{"compound": "SrCa3Zn2", "space_group": "P4/mmm", "method": "GGA-PBEsol", "intrinsic resistivity at 300 K [μΩ cm]": 27.8}
{"compound": "VNbB4", "space_group": "Pmma, no. 51", "system": "superlattice with 2/2 periodicity", "method": "GGA-PBEsol", "intrinsic resistivity at 300 K [μΩ cm]": 13.9}
{"compound": "ScZrRuRh", "space_group": "F-43m", "method": "GGA-PBEsol", "intrinsic resistivity at 300 K [μΩ cm]": 10.2}
{"compound": "CuIr2Ru", "space_group": "P4/mmm, no. 123", "method": "GGA-PBEsol", "intrinsic resistivity at 300 K [μΩ cm]": 9.6}
{"compound": "Zn3RuY4", "space_group": "P4/mmm, no. 123", "method": "GGA-PBEsol", "intrinsic resistivity at 300 K [μΩ cm]": 55.0}
{"compound": "Pt2Ga2Al", "space_group": "P-3m1", "method": "r²SCAN", "intrinsic resistivity at 300 K [μΩ cm]": 9.0}
{"compound": "ZrHf3", "space_group": "Pm-3m, no. 221", "method": "r²SCAN", "intrinsic resistivity at 300 K [μΩ cm]": 34.8}
{"compound": "fluorite-type nickel disilicide", "method": "GGA-PBEsol", "intrinsic resistivity at 300 K [μΩ cm]": 10.9, "experimental value": "resistivity = 50 μΩ cm (295 K)"}
{"compound": "Al2GaCu2", "space_group": "P-3m1, no. 164", "method": "GGA-PBEsol", "intrinsic resistivity at 300 K [μΩ cm]": 8.9}
{"compound": "Mo2BSi", "space_group": "P63/mmc, no. 194", "method": "GGA-PBEsol", "intrinsic resistivity at 300 K [μΩ cm]": 30.2}
{"compound": "Rh2CaGeP", "space_group": "I4mm, no. 107", "method": "GGA-PBEsol", "intrinsic resistivity at 300 K [μΩ cm]": 24.9}
{"compound": "TiTaZrSi6", "space_group": "P2, no. 3", "method": "r²SCAN", "intrinsic resistivity at 300 K [μΩ cm]": 14.2}
{"compound": "Ir4YMg", "space_group": "F-43m, no. 216", "method": "GGA-PBEsol", "remark": "doubtful", "intrinsic resistivity at 300 K [μΩ cm]": 173.8}
{"compound": "InAg7", "space_group": "Fm-3m, no. 225", "method": "r²SCAN", "intrinsic resistivity at 300 K [μΩ cm]": 4.3}
{"compound": "V3CN2", "space_group": "Ima2, no. 46", "method": "r²SCAN", "intrinsic resistivity at 300 K [μΩ cm]": 29.4}
{"compound": "InAlZr2", "space_group": "Pmmm, no. 47", "method": "GGA-PBEsol", "intrinsic resistivity at 300 K [μΩ cm]": 22.9}
{"compound": "MoTi3Si2", "space_group": "P4/mmm, no. 123", "method": "r²SCAN", "intrinsic resistivity at 300 K [μΩ cm]": 70.4}
{"compound": "MoAlB4", "space_group": "Immm", "method": "r²SCAN", "intrinsic resistivity at 300 K [μΩ cm]": 26.0}
{"compound": "MoTi", "space_group": "Fd-3m, no. 227", "method": "GGA-PBEsol", "intrinsic resistivity at 300 K [μΩ cm]": 25.0}
{"compound": "SrHfAu2Ga2", "space_group": "P-6m2", "method": "GGA-PBEsol", "intrinsic resistivity at 300 K [μΩ cm]": 21.3}
{"compound": "PdCuSc2", "space_group": "Fm-3m, no. 225", "system": "at the lattice parameters of Sc2PtPd", "method": "r²SCAN", "intrinsic resistivity at 300 K [μΩ cm]": 17.4}
{"compound": "HfTiCN", "space_group": "I-4m2, no. 119", "method": "r²SCAN", "intrinsic resistivity at 300 K [μΩ cm]": 20.3}
{"compound": "IrAgCu2Al4", "space_group": "Cmm2", "method": "GGA-PBEsol", "intrinsic resistivity at 300 K [μΩ cm]": 27.7}
{"compound": "Al10NbW", "space_group": "P312, no. 149", "method": "r²SCAN", "intrinsic resistivity at 300 K [μΩ cm]": 19.7}